When anatase TiO2 with 1 Pb for Ti and 2 interstitial H in 8 formula units (lowest arrangement found, stress-free, space group P2, the ideal anatase cell's axes a ≤ b) is calculated with PBEsol (remark: the same calculation in r2SCAN+rVV10 missed its lab check), the frequency of the a-polarised soft phonon is 235 cm⁻¹, the frequency of the soft mode polarized along b is 235 cm⁻¹, the frequency of the c-polarised soft phonon is 250 cm⁻¹, the fractional soft-mode contribution to ε_ion along a is 0.12, the soft-mode share of the b-axis lattice permittivity is 0.12 and the ratio of the soft-mode dielectric strength to the ionic permittivity along c is 0.20.
We ran RPBE//rev-vdW-DF2 on the Langmuir–Hinshelwood step cyclo[C(C(C)(CH))CCC(CH3)(O)CHCH](a) + O(a) → cyclo[C(C(C)2)CCC(CH3)(O)CHCH](a) + OH(a) over Ru(10-11) and found that its transition-state energy relative to the separately adsorbed reactants is 1.93 eV.
When W_Ga+F near the a-SiO2/a-InGaZnO4 interface (model 2) (in the amorphous InGaZnO4, 6.8 Å away from interface 1) is calculated with HISS (remark: one site in one model; shallow levels aren't counted; includes a wider rearrangement of the stack), the most stable charge state over the full E_F range of the a-InGaZnO4 bandgap is 2 e.
When the a fault with a vector of about [0.45 -0.41 0.5], which began as the Al-rich antiphase boundary on (2 1 0) with displacement vector 1/2[1 -1 1] in CsCl-type RuAl is calculated with RPBE (remark: not checked against measurements; it slid to another displacement vector as it relaxed), the γ_APB at μ_Al = μ_Al(elemental) is -0.196 J/m2.
When the sublimation Zr2(acac)2(OiPr)6(s) → Zr2(acac)2(OiPr)6(g) (molecular solid crystallizing in P-1, primitive cell containing 1 formula unit) is calculated with rev-vdW-DF2 (remark: this method missed its lab check on differences between like compounds; the volume may be wrong, to judge by measurements; this functional's sublimation energies depend on the pseudopotentials), the static energy of sublimation ΔE_sub, phonons and molecular vibrations excluded is 165.5 kJ/mol, the ΔH_sub(298 K) is 163.7 kJ/mol, the energy required to separate the crystal into isolated molecules frozen at their crystal geometry is 172.6 kJ/mol and the energy change upon gas-phase geometry optimization of a molecule extracted from the crystal is -7.1 kJ/mol.
We ran DD-PBE0 on HSE06 geometries on interstitial Ru in monoclinic HfO2 in P21/c (charge +1, spin 1/2, about Ci symmetry, nucleus: Hf with 7 O at 2.04 to 2.24 Å, 7.03 Å from the atom with the most spin, mean of 2 alike) (remark: hardly checked against measurements for such a metal; the isotropic part lacks core polarization) and found that its A_iso(¹⁷⁷Hf) is 1.41 MHz and its b(¹⁷⁷Hf) in A∥ = a + 2b is 0.06 MHz.
We ran HSE06 ΔSCF on r2SCAN geometries on a pair made of Si at a substitutional site and N at a substitutional site in C in Fd-3m (charge -1, atom: Si with 1 N at 1.62 Å and 3 C at 1.74 to 1.81 Å, part of the defect) (remark: such values missed their lab check; the frozen core may make Si's shifts 10 to 20% too large) and found that its Si 2p core-level shift with respect to Si_C in the 0 charge state is -0.69 eV.
When gaseous ZrCl4(AsH3) (name: (arsine)tetrachlorozirconium) is calculated with ωB97M-V without VV10//ωB97X-D3(BJ), the dipole moment is 4.08 D.
When CsCl-type LiPd in Pm-3m is calculated with RPBE, the length of lattice vector a is 3.036 Å. Experimentally, it has a = 2.977 Å (diffraction).
When H2 adsorbed on Mo(110) with a precoverage of 2.3 C6H6 nm⁻² (1.75 nm² of surface per periodic cell) is calculated with rev-vdW-DF2 (remark: this method missed its lab check on clean surfaces; it may split as it lands; the clean surface's cell may differ in width), the adsorption energy penalty vs. the clean surface (positive = weaker binding) is -0.02 eV.
We ran r2SCAN+rVV10 on zinc blende GaN with Zn on 16.7% of the cation sites and Ti on 16.7% of the cation sites (stress-free, one quasi-random Ga32Zn8Ti8N48 cell) and found that its average AIM (Bader) charge of Ga is 1.65 e, its average AIM (Bader) charge of Ti is 2.03 e, its average AIM (Bader) charge of Zn is 1.11 e and its average AIM (Bader) charge of N is -1.62 e.
When Lu-doped layered hexagonal GaN (8.33% of cation sites, layers held flat) (film constrained in plane to the (0001) net of the wurtzite phase, equibiaxial strain 0%, alloy modeled by one Ga44Lu4N48 SQS) is calculated with HSE06 on r2SCAN+rVV10 geometries (remark: this method missed its lab check), the theoretical band gap E_g (counting any defect levels) is 3.11 eV.
We ran ωB97M-V//r2SCAN+rVV10 on the reaction PH2* → PH* + H* (decomposition of an adsorbed fragment; the group's H moves to a surface C atom that is two bonds from its site) at two neighbouring atoms of a step's edge (C-PH2 and bare C) on otherwise hydrogen-terminated 4H-SiC(0001) surface with steps one bilayer high (cell cross-section 2.62 nm² parallel to the surface) (remark: not checked against measurements) and found that its Δ_rE is -1.13 eV.
When the reaction Mo(CO)6 → Mo(CO)5* + CO on W native oxide, modeled as a-WO3 with 4.1 OH/nm² (supercell area 1.46 nm², p_gas = 10 Pa) is calculated with transition-state theory on rev-vdW-DF2//r2SCAN+rVV10 (remark: this method missed its lab check on sticking probabilities; an approximate top, which may be no true saddle; one patch of a glass that a learned potential made), the lg(r_net / s⁻¹) per site, competing pathways excluded, T = 150 °C is -9.6, the lg(r_net / s⁻¹) per site, competing pathways excluded, T = 250 °C is -7.8, the lg(r_net / s⁻¹) per site, competing pathways excluded, T = 350 °C is -6.4 and the lg(r_net / s⁻¹) per site, competing pathways excluded, T = 450 °C is -5.5.
We ran ωB97M-V/SMD//B3LYP-D4 on the aqueous cleavage of the Si-N bond of SiH(OH)2-NHSiH3 (a cluster model of silicon nitride) by water (3 further explicit waters, in pure water, direct path with no adduct) (remark: this method missed its lab check; the change with temperature is unreliable; ωB97M-V's Si-N barriers are far below those from measured etch rates) and found that its largest free energy barrier at 80 °C measured from the reactants or any preceding minimum is 90.8 kJ/mol, its log10 of the reaction rate per bond in 1/s from the Eyring equation for pure water at 80 °C is -0.6, its largest free energy barrier at 160 °C measured from the reactants or any preceding minimum is 102.9 kJ/mol and its log10 of the reaction rate per bond in 1/s from the Eyring equation for pure water at 160 °C is 0.5.
We ran DD-RSH-CAM on Si substituting for Ga in monoclinic Ga2O3 (4i site, CN = 4 (O), mean d = 1.85 Å) (remark: this method missed its lab check) and found that its highest thermodynamically stable charge state is 1 e and its lowest stable charge state is 0.00 e.